{"compound": "SnGe₁₁", "space_group": "#21", "system": "-0.5% biaxial strain parallel to (010)", "method": "r2SCAN meta-GGA", "volume per atom [Å3/atom]": 23.6}
{"compound": "MoIr₇", "space_group": "#187", "method": "DFT (PBEsol)", "volume per atom [Å3/atom]": 14.2}
{"compound": "Sr₂Ni₄Mg₃Zn₃", "space_group": "#65", "method": "OFR2", "volume per atom [Å3/atom]": 17.8}
{"compound": "S", "space_group": "#14", "observed": "volume = 24.41 Å³/atom (diffraction)", "method": "rev-vdW-DF2", "volume per atom [Å3/atom]": 24.0}
{"compound": "CsKZn2Sb2", "space_group": "P-3m1", "method": "HSE06 hybrid DFT", "volume per atom [Å3/atom]": 34.4}
{"compound": "TiVNb₂S₈", "space_group": "#164", "method": "rVV10", "volume per atom [Å3/atom]": 19.3}
{"compound": "L12 CrPt₃", "system": "+3% biaxial strain parallel to (110)", "observed": "unstrained CrPt3 (Pm-3m): volume = 14.52 Å³/atom (diffraction)", "method": "DFT (PBEsol)", "volume per atom [Å3/atom]": 15.0}
{"compound": "Y₃Ni", "space_group": "#63", "method": "N12", "volume per atom [Å3/atom]": 25.8}
{"compound": "Co₅GaAs", "space_group": "#123", "method": "PET-OMat-S (machine-learned potential)", "volume per atom [Å3/atom]": 12.2}
{"compound": "α-Zn₃P₂", "space_group": "#137", "system": "-3% biaxial strain parallel to (001)", "observed": "unstrained Zn3P2 (P42/nmc): volume = 18.59 Å³/atom (diffraction)", "method": "PET-OMAD-S+D3(BJ) (machine-learned potential)", "volume per atom [Å3/atom]": 16.8}
{"compound": "cubic Cs₂HfBr₆", "method": "PBEsol+D3(BJ)-ATM+SOC", "volume per atom [Å3/atom]": 32.1}
{"compound": "Ga₄Al₃InAs₆Bi₂", "space_group": "#8", "method": "HSE06 hybrid DFT", "volume per atom [Å3/atom]": 25.7}